Crystal; Space group; Case; Functional; Remark; Result; experiment
AgGaSSe; -; 2D sheet, at the lattice parameters of InGaSSe; DFT (PBE); without LO-TO splitting; highest Γ-point phonon frequency 291 1/cm; -
C2Ge2Si3Sn; Cm; +1% (001) biaxial strain, out-of-plane dimension fixed; DFT (LDA); -; average DOS within approximately ±0.2 eV of the Fermi level 0.051 states/eV per atom; -
Bi3SbTe6; R3m; -; DFT (r2SCAN); -; calculated minimum vertical band gap 0.354 eV; -
NbO6Sr2Ti; P4/mmm; biaxial ε∥ = -1%, (001) plane; DFT (PBE); -; average volume per atom 12.7 Å3/atom; -
AuMn3Zn2; Cmmm; -; MACE-MPA-0 (machine-learned potential); -; "arithmetic mean of the Voigt and Reuss shear moduli 49.37 GPa; Hill-averaged Young's modulus 127.7 GPa; Hill-averaged Poisson ratio 0.293; polycrystalline longitudinal elastic wave velocity vl 4.269 km s⁻¹; isotropic aggregate VS 2.309 km s⁻¹; Debye temperature (elastic) 313.0 K"; -
GeMg4N8SiZr2; P1; -; SevenNet-l3i5 (machine-learned potential); -; "arithmetic mean of the Voigt and Reuss shear moduli 55.65 GPa; Hill-averaged Young's modulus 147.3 GPa; Hill-averaged Poisson ratio 0.324; polycrystalline longitudinal elastic wave velocity vl 7.408 km s⁻¹; isotropic aggregate VS 3.782 km s⁻¹; Debye temperature (elastic) 534.7 K"; -
ZrSn3S8; R-3m; -; DFT (r2SCAN); -; average volume per atom 23.8 Å3/atom; -
ordered Mg0.25Cd0.75S; R3m; +2.4% strain along [0001], no Poisson relaxation; DFT (PBEsol); -; "directionally averaged hole effective mass (harmonic mean) 0.380 mₑ; strain energy 3.633 meV/atom; uniaxial stress σ (positive in tension) 2.245 GPa"; -
Cd3ZnSeTe3; R3m; -; DFT (LDA); doubtful: it includes the strain energy of another functional's geometry; formation energy -0.36 eV/atom; -
rock-salt CV; -; biaxial ε∥ = -1%, (001) plane; DFT (PBEsol); -; "average DOS within approximately ±0.2 eV of the Fermi level 0.530 states/eV per atom; average vF 4.908 10⁵ m/s; strain energy 4.592 meV/atom; average in-plane stress (tensile positive) -8.447 GPa"; -
FeMnP2S6; C2; under uniaxial strain of +1.5% in the [010] direction; rev-vdW-DF2; -; net magnetization 0.79 μB/atom; -
Al12FeMn; Amm2; -; DFT (PBE); -; formation energy -0.18 eV/atom; -
As2GaIn4P3; R3m; biaxial ε∥ = -2.4%, (0001) plane; PET-MAD-S 1.6 (machine-learned potential); -; average volume per atom 24.8 Å3/atom; -
face-centered cubic Ni; -; -; LAK; -; "C12 156.8 GPa; C44 143.8 GPa; largest local spin magnetic moment μ_spin 0.829 μ_B; Hill-averaged Poisson ratio 0.275; polycrystalline longitudinal elastic wave velocity vl 6.299 km s⁻¹; isotropic aggregate VS 3.509 km s⁻¹"; C12 150 GPa (10 MHz pulse-echo), C44 118 GPa (fcc, single crystal), ordered moment 0.62 μB (for Ni, neutron scattering), Poisson's ratio 0.31 (293 K), longitudinal speed of sound 5.6 km/s (approximate), transverse speed of sound 3 km/s (isotropic)
Ti2GeO6; C2; -; DFT (PBE); -; formation energy -2.53 eV/atom; -
ScInGa2Se6; P-3m1; -; SevenNet-l3i5 (machine-learned potential); -; lowest zone-center optical phonon frequency (negative if imaginary) 11.98 1/cm; -
Mn3Ge; P63/mmc; +3.6% biaxial strain in the (10-10) plane; DFT (PBE); -; net magnetization 1.33 μB/atom; unstrained Mn3Ge (D0_22, I4/mmm): saturation moment per atom 0.23 μB (298 K, composition Mn3.4Ge)
Ba2O6RuSn; P4/mmm; -; MACE-MPA-0 (machine-learned potential); -; "arithmetic mean of the Voigt and Reuss shear moduli 70.86 GPa; Hill-averaged Young's modulus 181.3 GPa; C11 230.0 GPa; C12 82.95 GPa; C13 95.10 GPa; C33 229.0 GPa"; -
C2Cs2Pt; P-3m1; under uniaxial strain of +3% in the [0001] direction; SCAN; -; average volume per atom 29.4 Å3/atom; unstrained C2Cs2Pt (P-3m1): volume 28.71 Å³/atom (diffraction)
Al2Ge3Li2O12Si; P1; under uniaxial strain of -1.6% in the [100] direction; PET-OMat-S (machine-learned potential); -; average volume per atom 10.7 Å3/atom; -
HfO5W; Pmn21; +1% (010) biaxial strain, out-of-plane dimension fixed; DFT (PBEsol); -; calculated band gap Eg 0.78 eV; -
GaI3O9; P63; biaxial ε∥ = +3.6%, (0001) plane; CHGNet 0.3.0 (machine-learned potential); -; average volume per atom 15.8 Å3/atom; unstrained GaI3O9 (P63): volume 14.56 Å³/atom (290 K, diffraction)
Al2BaO6Sn; P4/mmm; -; MACE-MPA-0 (machine-learned potential); -; average volume per atom 11.3 Å3/atom; -
AlGaIn2N4; P3m1; -; GW (G₀W₀@PBE); -; calculated band gap Eg 0.95 eV; -
LaLiP2Pb; Pmmm; under uniaxial strain of -0.75% in the [100] direction; PET-MAD-S 1.6 (machine-learned potential); -; "strain energy 0.335 meV/atom; uniaxial stress σ (positive in tension) -0.678 GPa"; -
ordered WS1.5Se0.5; P-3m1; +2.4% (0001) biaxial strain, out-of-plane dimension fixed; vdW-DF-C09; -; calculated band gap Eg 0.62 eV; -
Co3PtSi4; R3; -; DFT (PBEsol); -; "cell length a 6.350 Å; cell parameter along the c axis 7.883 Å; ρ_calc 8.764 g/cm3; ⟨dNN⟩ 2.342 Å"; -
Fe2O7Pb2; Ima2; -; PBE+U; -; average volume per atom 12.8 Å3/atom; -
Al2AsInP2; P3m1; +1.12% [1-100]/[11-20] shear strain; DFT (LDA); -; "directionally averaged hole effective mass (harmonic mean) 0.222 mₑ; strain energy 0.385 meV/atom; shear component of the stress tensor 0.493 GPa"; -
ordered Sn0.5Si0.5C; P63mc; -2.4% (0001) biaxial strain, out-of-plane dimension fixed; HSE06@PBE; -; calculated minimum vertical band gap 3.087 eV; -
YTlBr4; Cmmm; -; DFT (LDA); -; formation energy -1.75 eV/atom; -
NbO6RuSr2; I4/m; -; hybrid DFT (HSE06); -; net magnetization 0.10 μB/atom; -